Computed values

compound	space group	system	functional	remark	magnetic moment per atom [Bohr magnetons per atom]	lab value
lead iron tantalum oxide (Pb<sub>2</sub>FeTaO<sub>6</sub>)	I4/m	(100) slab, 5.6 Å film	DFT (r2SCAN)	not the ground state	0.50	-
intermetallic FePd<sub>3</sub> (100) surface	I4/mmm	3.8 Å film	DFT-PBEsol	-	1.10	-
iron silicide (Fe<sub>8</sub>Si)	I4/mmm	(101) slab, 12.5 Å film	DFT-PBEsol	-	1.98	-
Ag<sub>2</sub>Mn<sub>2</sub>AsS<sub>6</sub> (110) surface	C2/m	15.2 Å film	hybrid DFT (HSE06)	not the ground state	0.52	-
yttrium titanium oxide (YTiO<sub>3</sub>)	R3c	-	DFT (LDA)	-	0.19	YTiO3 (Pnma): saturation moment per atom 0.166 μB (single crystal)
Ni2P2Tb	I4/mmm	-	mBEEF	-	1.17	-
intermetallic MnRhNiGa (110) surface	F-43m	4.2 Å film	HSE03	-	1.35	-
BaFeN3	C2/m	(010) surface, 4.4 Å film	hybrid DFT (HSE06)	-	0.20	-
VNi5As	P4/mmm	-	DFT-PBEsol	-	0.12	-
U2Ir2In	P4/mbm	-	EV93	-	0.56	-
intermetallic Zr<sub>3</sub>Fe<sub>2</sub>Au	-	(101) slab, about 9 Å thick (on the ordered crystal's own axes), with Mn for the outermost Fe	hybrid DFT (HSE06)	-	0.45	-
FeTlKRbO<sub>4</sub>	I-4	-	N12	not the ground state	0.62	-
intermetallic RuFeIr<sub>3</sub>	-	(001) slab, about 10 Å thick (on the ordered crystal's own axes)	DFT-PBEsol	-	0.32	-
intermetallic FeCu<sub>8</sub> (001) surface	I4/mmm	5.3 Å film	DFT (r2SCAN)	not the ground state	0.35	-
intermetallic Mn<sub>2</sub>Zn<sub>5</sub>	-	(001) slab, about 10 Å thick ({11-23} on the underlying hexagonal axes), with Cr for the outermost Mn	DFT-PBEsol	-	0.96	-
intermetallic CoNiCu<sub>6</sub> (11-20) surface	R3m	6.2 Å film	DFT (r2SCAN)	-	0.33	-
CmPd<sub>3</sub> (111) surface	Pm-3m	4.7 Å film	hybrid DFT (HSE06)	not the ground state	1.78	-
scandium manganese aluminum silicide (Sc<sub>3</sub>MnAl<sub>3</sub>Si<sub>2</sub>)	P-62m	-	hybrid DFT (HSE06)	not the ground state	0.31	-
MgFeRhPt	F-43m	(110) surface, 4.3 Å film	HISS	doubtful: the cells may be in different spin or electronic states, so their differences needn't come from the stated change	1.16	-
iron oxide (Fe<sub>5</sub>O<sub>8</sub>)	C2/m	-	DFT (r2SCAN)	-	1.38	-
Ni<sub>3</sub>CoPd<sub>2</sub>Fe<sub>2</sub>Mn<sub>4</sub>	I4mm	-	r2SCAN+rVV10	-	2.22	-
hexagonal Gd<sub>2</sub>O<sub>2</sub>S (10-11) surface	-	5.9 Å film	DFT-PBEsol	-	2.80	-
calcium manganese fluoride (CaMnF<sub>6</sub>)	Fm-3m	-	hybrid DFT (HSE06)	-	0.38	-
La2CoRhO6	R-3	-	r2SCAN+rVV10	-	0.40	-
intermetallic Ru<sub>3</sub>Ir<sub>2</sub>Co (10-10) surface	P-3m1	9.2 Å film	BEEF-vdW	-	0.33	-
Fe3Sn	P63/mmc	(10-10) surface, 9.3 Å film	DFT (r2SCAN)	-	1.90	-
intermetallic Hf<sub>2</sub>FeCu (110) surface	Fm-3m	6.7 Å film	DFT (r2SCAN)	-	0.07	-
RbKMn2Cl6	Cmmm	-	WC	-	1.00	-
HfTaMnAu9	I4/mmm	-	DFT-PBEsol	-	0.43	-
fluorite NpO<sub>2</sub>	-	-	PBEsol+U	-	1.00	-
intermetallic UPtAl	P-62m	-	DFT-PBEsol	-	0.67	saturation moment per atom 0.46 μB (magnetisation along the easy c axis)
intermetallic FeZn<sub>2</sub>	Cmcm	-	DFT-PBEsol	-	0.72	-